DFT results

GGA-PBEsol run on InAl6P7 (space group #8), neutral antisite In on the Al sublattice (InAl) (site 4 of 6), simulation box of 42 atoms (remark: doubtful) finished: calculated widest DOS gap near the Fermi level EF = 0.972 eV
DFT-LDA run on ordered Sn0.25Ge0.25Si0.5O2 (space group #6) finished: calculated widest DOS gap near the Fermi level EF = 2.140 eV, calculated gap between the highest occupied and lowest unoccupied levels = 2.140 eV
GGA-PBEsol run on ordered Hg0.5Zn0.5S (space group #156), neutral missing Hg atom (VHg) (site 3 of 3), simulation box of 36 atoms finished: calculated widest DOS gap near the Fermi level EF = 0.291 eV, calculated gap between the highest occupied and lowest unoccupied levels = 0.000 eV
GGA-PBEsol run on SrSc2ZrO6 (space group #26), neutral missing Sc atom (VSc), simulation box of 40 atoms finished: calculated widest DOS gap near the Fermi level EF = 3.232 eV, calculated gap between the highest occupied and lowest unoccupied levels = 0.049 eV
r2SCANh run on K2AgBi (space group #63) finished: calculated widest DOS gap near the Fermi level EF = 1.443 eV, calculated gap between the highest occupied and lowest unoccupied levels = 1.443 eV
PBEsol+D3 run on spinel ZnGa2O4 (space group #227) finished: calculated widest DOS gap near the Fermi level EF = 2.500 eV, calculated gap between the highest occupied and lowest unoccupied levels = 2.500 eV
r2SCAN+rVV10 run on chalcopyrite BeSnAs2 (space group I-42d) finished: calculated widest DOS gap near the Fermi level EF = 0.944 eV, calculated gap between the highest occupied and lowest unoccupied levels = 0.944 eV
revPBE run on ordered In0.5Ga0.5N (space group #160), neutral antisite In on the Ga sublattice (InGa), simulation box of 28 atoms finished: calculated widest DOS gap near the Fermi level EF = 0.249 eV, calculated gap between the highest occupied and lowest unoccupied levels = 0.249 eV [experiment: In0.5Ga0.5N (alloy, wurtzite, P63mc): band gap = 1.75 eV (film, 295 K, optical absorption)]
HSE run on BiSbSe2Te, sheet finished: calculated widest DOS gap near the Fermi level EF = 1.317 eV, calculated gap between the highest occupied and lowest unoccupied levels = 1.317 eV
HSE run on ordered MoS0.25Se0.25Te1.5 (space group #156), neutral missing Te atom (VTe) (site 6 of 6), simulation box of 36 atoms finished: calculated widest DOS gap near the Fermi level EF = 0.269 eV, calculated gap between the highest occupied and lowest unoccupied levels = 0.269 eV
GGA-PBEsol run on ordered Sn0.125Si0.375Ge0.5 (space group #215) finished: calculated widest DOS gap near the Fermi level EF = 0.215 eV, calculated gap between the highest occupied and lowest unoccupied levels = 0.215 eV
rSCAN run on PbAl2S4 (space group #66) finished: calculated widest DOS gap near the Fermi level EF = 3.072 eV, calculated gap between the highest occupied and lowest unoccupied levels = 3.072 eV
DFT-LDA run on beta-MgCl2, neutral missing Mg atom (VMg), biaxial ε∥ = +1% on (0001), 72 atoms/cell finished: calculated widest DOS gap near the Fermi level EF = 4.919 eV, calculated gap between the highest occupied and lowest unoccupied levels = 0.000 eV [experiment: undoped MgCl2 (R-3m): band gap = 9.2 eV]
HSE run on Al4P3As (space group Amm2) finished: calculated widest DOS gap near the Fermi level EF = 2.052 eV, calculated gap between the highest occupied and lowest unoccupied levels = 2.052 eV
DFT-LDA run on HfWO5 (space group #26), neutral interstitial Li (Li_i), simulation box of 28 atoms finished: calculated widest DOS gap near the Fermi level EF = 2.294 eV, calculated gap between the highest occupied and lowest unoccupied levels = 0.000 eV
HSE run on zinc-blende ScN, neutral missing Sc atom (VSc), simulation box of 32 atoms finished: calculated widest DOS gap near the Fermi level EF = 1.448 eV, calculated gap between the highest occupied and lowest unoccupied levels = 0.861 eV, total spin moment ms of the cell = 3 Bohr magnetons, largest local spin magnetic moment μ_spin = 0.456 Bohr magnetons [experiment: undoped ScN (Fm-3m): band gap = 0.9 eV]